According to DFT (LDA), TaWMo2S8 in P3m1, No. 156 (remark: doubtful: it includes the strain energy of another functional's geometry) has a formation energy of -1.09 eV per atom.
According to SevenNet-0+D3(BJ) (machine-learned potential), Ga6AlP6As in R3m, No. 160 has a bulk modulus of 78 GPa.
According to DFT-PBEsol, Sc6RuSe2 in P-62m, No. 189 (keeping the Sc6RuTe2 lattice) has a calculated band gap of 0.00 eV.
At the DFT-r2SCAN level, Pt7Co4 in P-1 shows a calculated band gap of 0.00 eV.
According to DFT-PBEsol, RbSeO2F in P21/m, No. 11 (biaxial ε_∥ = -1.6%, (001) plane) has a volume of 19.5 Å³ per atom.
At the B3LYP level, Li3La3Pd2PtSi3 in Imm2 shows a calculated band gap of 0.81 eV.
At the rev-vdW-DF2 level, ordered Sn0.25Ge0.75Se0.5Te0.5 in R3m, No. 160 (under uniaxial strain of -1.5% in the [1-100] direction) shows an energy relative to the unstrained cell of 1.224 meV/atom and a uniaxial stress, positive in tension of -0.963 GPa.
According to DFT-HSE06, Cs4CdAs2 in R-3m, No. 166 has an elastic Debye temperature of 106.7 K.
According to TM, MoNi5 in P-62m, No. 189 has a density of states within about 0.2 eV of the Fermi level of 1.157 states/eV per atom.
According to GLLB-SC, NaCdI3 in R-3, No. 148 (biaxially strained by +2% in the (0001) plane, cell otherwise fixed) (remark: doubtful) has a hole mass (harmonic mean over directions) of 1.222 m_e.
According to MACE-MPA-0 (machine-learned potential), Ni2Cu3Au3 in P2/m, No. 10 (remark: without LO-TO splitting) has a highest zone-center phonon of 231 cm⁻¹.
At the DFT-PBEsol level, Co3Ni in P63/mmc, No. 194 (under uniaxial strain of -2.4% in the [1-100] direction) shows a magnetic moment of 1.36 μB per atom.
At the DFT (LDA) level, Ti3Ru4Ni2Al3 in P3m1, No. 156 (remark: doubtful: it includes the strain energy of another functional's geometry) shows a formation energy of -0.71 eV per atom.
According to DFT-PBEsol, a two-dimensional structure of TiSSe (uniaxial strain ε_yy = +1%, y in-plane and ⊥ shortest lattice vector) (remark: without LO-TO splitting) has a highest zone-center phonon of 368 cm⁻¹.
According to DFT-PBEsol, ordered Cd0.6Zn0.4Se0.8Te0.2 in R3m, No. 160 (remark: without LO-TO splitting) has a highest zone-center phonon of 218 cm⁻¹.
At the LAK level, Ta3Sb in Pm-3n, No. 223 shows a volume of 19.0 Å³ per atom. In experiments on it, the volume is 18.24 Å³/atom (diffraction).
According to DFT-r2SCAN, Ag3Cu3Pt in Cmcm, No. 63 (biaxial ε_∥ = +0.5%, (100) plane) has a volume of 14.6 Å³ per atom.
At the PET-OMat-S (machine-learned potential) level, Cu3MnSe2S2 in Cmm2 shows a volume of 21.2 Å³ per atom.
According to PBEsol+DMFT, Fe5Ga2Sn in I4/mmm has a largest lasting moment of a d shell in the paramagnet of 2.444 μB and a largest instantaneous moment of a d shell of 2.683 μB.
At the DFT-PBEsol level, Y2Ag4In3 in P-3m1, No. 164 shows a formation energy of -0.34 eV per atom.
At the MS-B86bl level, CoNi2Ge in P4/mmm shows a formation energy of -0.26 eV per atom.
At the DFT-HSE06 level, AgZrP2 in P4/nmm shows a density of states within about 0.2 eV of the Fermi level of 0.250 states/eV per atom.
According to HISS, CsGeBiCl6 in P312, No. 149 has an electron effective mass of 0.82 electron masses.
At the N12 level, MgAc2O4 in I4/mmm, No. 139 shows a volume of 14.3 Å³ per atom.
According to OFR2, In4O3 in I4/mmm, No. 139 has a density of states within about 0.2 eV of the Fermi level of 0.306 states/eV per atom.
At the r2SCAN+D3(BJ) level, C8H8BrNSe2 in P21, No. 4 shows a volume of 12.7 Å³ per atom.
According to DFT-r2SCAN, C2MgN2Se2 in P21/c has an electron effective mass of 1.25 electron masses.
At the DFT-PBEsol level, Ti2CrRh in P4/mmm shows a lattice constant a of 3.003 Å, a lattice constant c of 6.113 Å, a density of 7.549 g/cm³ and a mean distance to the nearest neighbour of 2.596 Å.
At the DFT-PBEsol level, W3Nb3Pt2 in Pmm2, No. 25 (remark: without LO-TO splitting) shows a highest zone-center phonon of 304 cm⁻¹.
At the r2SCAN-L level, BaAg2SbSi in I4mm shows a density of states within about 0.2 eV of the Fermi level of 0.265 states/eV per atom.
At the WC level, CoPSe in P213, No. 198 shows a calculated smallest direct gap of 1.185 eV.
At the DFT-PBEsol level, Y5Ti3N8 in R-3m, No. 166 shows a formation energy of -1.76 eV per atom.